DFT results

Within B3LYP, scheelite-type yttrium orthovanadate (space group I4₁/a) is found to have a computed band gap of 4.7 eV. Experiment gives YVO4 (I41/amd) a band gap of 3.5 eV.

Within r2SCAN meta-GGA, Sr10Fe10O27 (space group Pmm2) is found to have a mass density of 5.42 g cm⁻³, an energy relative to competing phases of 27 meV atom⁻¹, an atomisation energy per atom of 5.34 eV atom⁻¹ and a density of states at the Fermi level of 0.10 per eV per atom.

TiTaSe (space group P4/nmm) was studied in r2SCAN+rVV10, where its incompressibility equals 73 GPa.

Within DD-RSH-CAM with spin-orbit coupling, BaInAlSe4 (space group P4/nbm) is found to have a computed band gap of 3.1 eV.

Within r2SCAN meta-GGA, Sc₃Se₄ (space group C2/m) is found to have a weighted surface energy of the Wulff shape of 0.47 J/m^2, a percentage area of the main crystallographic form in the equilibrium habit of 60 %, a flatness of the Wulff polyhedron of 1.13, a crystal elongation from the Wulff construction of 1.05, a Wulff crystal sphericity of 0.84 and a formation energy at a particle size of 5 nm of -1.869 eV atom⁻¹.

MnPt5Si (space group P4/mmm) was studied in r2SCAN meta-GGA, where its ΔEf equals -0.6 eV atom⁻¹.

Within r2SCAN meta-GGA, a (111̄)-oriented Ag₈Ga₇SbSe₈S₈ surface (space group P1) is found to have a specific surface energy of 0.3 J/m^2.

Within r2SCAN+D4, Pr₃P₂ (space group R3̄m) (remark: 4f moments left out) is found to have a largest site-resolved magnetic moment of 0.24 Bohr magnetons, a saturation magnetic polarisation Js of 0.00 T, a magnitude of the spin polarisation P at the Fermi energy of 0.00 % and a ferromagnetic stabilization energy relative to the lowest competing magnetic order of -12 meV per magnetic atom.

a (010)-oriented Ba₂CuSn₃ surface (space group Fmmm) was studied in r2SCAN meta-GGA, where its specific surface energy equals 0.8 J/m^2.

K2FeF5 (space group C2/m) was studied in r2SCAN+U, where its average sound velocity vm equals 2.95 km/s, its longitudinal sound velocity along the fastest direction equals 5.10 km/s, its minimum sound velocity over all directions equals 2.51 km/s, its characteristic acoustic impedance of the polycrystalline material equals 15.0 MRayl and its Cahill's glass limit of the phonon thermal conductivity at 300 K equals 0.84 W m-1 K-1.

Within r2SCAN meta-GGA, Sc₃Rh₄Cu (space group R3̄m) is found to have a cell volume per atom of 15 Å3/atom.

A neutral copper-site vacancy in bytízite (Cu₃SbSe₃) was studied in r2SCAN meta-GGA, where its ΔM_tot per vacancy equals 0.00 Bohr magnetons.

Within r2SCAN+rVV10, Y₃CuGe₂ (space group Pnma) is found to have an incompressibility of 81 GPa.

Within HSE06 hybrid DFT, Na₃GaS₃ (space group P2₁/c) is found to have a computed Eg^dir of 3.99 eV, a computed Eg^SOC of 3.93 eV, a mass density of 2.45 g cm⁻³ and an energy relative to competing phases of 6 meV atom⁻¹.

a (021)-oriented LaAu₄Ge₂ surface (space group Cmmm) was studied in r2SCAN meta-GGA, where its work function φ equals 4.3 eV.

Within r2SCAN+rVV10, ZnSnSb2 (space group I-42d) is found to have an incompressibility of 50 GPa. Measurements on it find a bulk modulus of 52.6 GPa (polycrystal, from pulse-echo speeds of sound extrapolated to zero porosity).

Within r2SCAN meta-GGA, SrCaYBiO₆ (space group P1̄) is found to have a mass density of 6.04 g cm⁻³, an energy relative to competing phases of 3 meV atom⁻¹ and an atomisation energy per atom of 5.40 eV atom⁻¹.

Within HSE06 hybrid DFT, Ca₂CdN₂ (space group I4/mmm) is found to have a computed Eg^dir of 1.72 eV and a computed Eg^SOC of 0.86 eV.

Within BEEF-vdW, on RPBE's structures, a (112̄)-oriented Pd₇Te₃ surface (space group C2/m) is found to have a BEEF-vdW hydrogen adsorption energy E_ads of -0.04 eV, a BEEF-vdW sulfur adsorption energy E_ads of -0.80 eV and a BEEF-vdW adsorption energy of H relative to that of S of 0.77 eV.

a (001)-oriented niobium trisulfide-I surface (space group P1̄) was studied in r2SCAN+D4, where its specific surface energy equals 0.1 J/m^2.

a (130)-oriented Zr₃SiN surface (space group Cmcm) was studied in r2SCAN meta-GGA, where its H adsorption energy (r2SCAN) equals -1.562 eV.

ZnAlON (space group Pmn2₁) was studied in r2SCAN+rVV10, where its mass density equals 4.65 g cm⁻³, its energy relative to competing phases equals 1 meV atom⁻¹ and its atomisation energy per atom equals 5.00 eV atom⁻¹.

Pb₂Bi₂Te₄S (space group P3̄m1) was studied in HSE06+D3, where its computed band gap equals 0.7 eV.

Within r2SCAN meta-GGA, a (111)-oriented MnAuSn surface (space group F4̄3m) is found to have a specific surface energy of 1.0 J/m^2.